compound; space group; case; method; remark; top zone-centre optical mode [1/cm]; experiment
AlGaYN3; No. 186; -; r2SCAN meta-GGA; without LO-TO splitting; 777; -
Li2TeI6; No. 148; -; rVV10; without LO-TO splitting; 221; -
foordite (tin niobate); -; -4.5% biaxial strain in the (001) plane; r2SCAN meta-GGA; without LO-TO splitting; 921; -
ordered Ga2.5Al0.5NP2; No. 156; -1.6% biaxial strain in the (11-20) plane; GGA-PBEsol; without LO-TO splitting; 636; -
In3P2As; Pmm2; -; r2SCAN meta-GGA; without LO-TO splitting; 332; -
GeBi4Te7; No. 164; +1.5% shear strain between [1-100] and [0001]; rVV10; without LO-TO splitting; 139; -
WZr2C2; No. 160; -; PET-OMat-S (machine-learned potential); without LO-TO splitting; 594; -
InTiHf3; No. 44; +3% uniaxial strain along [100]; r2SCAN meta-GGA; without LO-TO splitting; 224; -
MnP-type NiSi; Pnma; -; GFN1-xTB (tight binding); "doubtful: it relaxed to a cell whose proportions differ from the given one's by over 8%; without LO-TO splitting"; 290; NiSi (Pnma): highest zone-centre phonon = 398 cm⁻¹ (film, Raman scattering at room temperature)
ordered Hg0.2Zn0.8S0.2Te0.8; No. 160; +1% uniaxial strain along [1-100]; r2SCAN meta-GGA; without LO-TO splitting; 305; -
ordered Cd0.25Hg0.25Zn0.5Se; No. 8; -1% uniaxial strain along [100]; r2SCAN meta-GGA; without LO-TO splitting; 207; -
ordered Y2In0.5Al0.5; No. 187; on the lattice of Sc4InAl; PET-OMat-S (machine-learned potential); without LO-TO splitting; 304; -
RuW2Ta; No. 216; -; GGA-PBEsol; without LO-TO splitting; 196; -
MoTi5Si2; No. 115; -; GGA-PBEsol; without LO-TO splitting; 327; -
Al4FeLaGe2; No. 166; -; GGA-PBEsol; without LO-TO splitting; 333; -
Y3Sb2S; P-3m1; -; GGA-PBEsol; without LO-TO splitting; 250; -